| Formula | Symmetry | Case | Theory | Remark | Result | experiment |
|---|---|---|---|---|---|---|
| In2AlN2As | P3m1, no. 156 | - | PET-MAD-S 1.6 (machine-learned potential) | - | lowest optical phonon at the zone centre (negative if imaginary) 25.61 cm⁻¹ | - |
| In3Sb | Pmm2, no. 25 | -3.6% (100) biaxial strain, out-of-plane dimension fixed | DFT-PBE | - | calculated band gap 0.0 eV | - |
| Ni20B6Sn3 | Fm-3m | - | DFT-r2SCAN | doubtful | magnetic moment 0.0 μB per atom | - |
| aluminium antimonide | - | under uniaxial strain of -1.5% in the [001] direction | DFT-PBEsol | without LO-TO splitting | highest zone-center phonon 313 cm⁻¹ | unstrained AlSb (F-43m): highest zone-centre phonon = 319 cm⁻¹ (infrared reststrahlen reflectivity) |
| Ta5SbAs3 | Cm, no. 8 | +2% isotropic strain within the (001) plane | DFT-PBEsol | - | longest distance from As to its first shell of neighbours 2.877 Å; strain normal to the (001) plane -1.363 % | - |
| NbTiO4 | Cmmm, no. 65 | - | DFT-PBEsol | doubtful: it includes the strain energy of another functional's geometry | formation energy -2.9 eV per atom | - |
| PbSi5 | P3m1, no. 156 | under uniaxial strain of -2.4% in the [0001] direction | DFT (LDA) | - | calculated band gap 0.0 eV | - |
| h-boron nitride | - | under uniaxial strain of +3.6% in the [1-100] direction | rev-vdW-DF2 | - | volume 9 Å³ per atom | unstrained BN (P63/mmc): volume = 9.04 Å³/atom (diffraction) |
| EuGeN2 | P3m1 | -2% biaxial strain in the (0001) plane | DFT-PBEsol | - | lattice constant a 3.403 Å; lattice constant c 6.003 Å; density 6.965 g/cm³; mean distance to the nearest neighbour 1.978 Å; shortest distance from Eu to its first shell of neighbours 2.250 Å; longest distance from Eu to its first shell of neighbours 2.512 Å | - |
| TiNiSi | F-43m | - | DFT-PBEsol | - | electron effective mass 0.87 electron masses | - |
| ordered K0.5Rb0.5BiF4 | P2/m, no. 10 | - | WC | doubtful | electron effective mass 1.26 electron masses | - |
| TiS2 | Pa-3 | - | DFT (LDA) | - | bulk modulus 121 GPa | TiS2 (P-3m1): bulk modulus = 45.9 GPa (by x-ray diffraction under pressure) |
| ordered ZnS0.5Se0.5 | P-4m2, no. 115 | under uniaxial strain of -1.5% in the [100] direction | PBE+D3(BJ) | - | volume 21 Å³ per atom | - |
| BaPbHf2O6 | P4/mmm | -2% biaxial strain in the (001) plane | SevenNet-l3i5 (machine-learned potential) | - | volume 14 Å³ per atom | - |
| tungsten mononitride | P-6m2, no. 187 | lattice parameters set to NbN values | DFT-PBE | - | density of states within about 0.2 eV of the Fermi level 0.543 states/eV per atom; mean Fermi velocity 6.595 10⁵ m/s | - |
| Sb2Te3 | R-3m | at 2 GPa | PET-MAD-S 1.6+D3(BJ) (machine-learned potential) | without LO-TO splitting | highest zone-center phonon 184 cm⁻¹ | Sb2Te3 (rhombohedral, R-3m) at ambient pressure: highest zone-centre phonon = 165 cm⁻¹ (Raman spectroscopy) |
| ordered Sn0.5Si0.5O2 | P2, no. 3 | ε = +2% along [010], all other strain components zero | DFT-r2SCAN | - | electron effective mass 0.49 electron masses | - |
| BaScGeH | P-6m2 | - | PET-MAD-S 1.6+D3(BJ) (machine-learned potential) | - | formation energy -0.7 eV per atom | - |
| Sb4P3I3 | Pm, no. 6 | - | DFT-PBEsol | - | lattice constant a 11.49 Å; lattice constant b 3.939 Å; lattice constant c 12.77 Å; density 5.529 g/cm³; mean distance to the nearest neighbour 2.757 Å; β of the conventional cell 93.38 ° | - |
| cubic zinc(II) sulfide | - | ε = -2.4% along [110], all other strain components zero | GW (G0W0 from PBE) | - | calculated smallest direct gap 3.136 eV | unstrained ZnS (zincblende, F-43m): band gap = 3.54 eV (300 K, direct) |
| cubic germanium monotelluride | Fm-3m, no. 225 | - | DFT-PBE | - | calculated band gap 0.2 eV | GeTe (distorted rock salt, R3m): band gap = 0.6 eV |
| LuTa3O9 | P21/m, no. 11 | -1.5% isotropic strain within the (100) plane | DFT-PBEsol | doubtful | electron effective mass 1.17 electron masses | - |
| Li4BaSe2I2 | P4/mmm | - | HSE06@PBE | - | calculated smallest direct gap 2.306 eV | - |
| Co3NiFe4 | Im-3m, no. 229 | under uniaxial strain of -4.5% in the [001] direction | DFT-PBE | - | magnetic moment 2.1 μB per atom | - |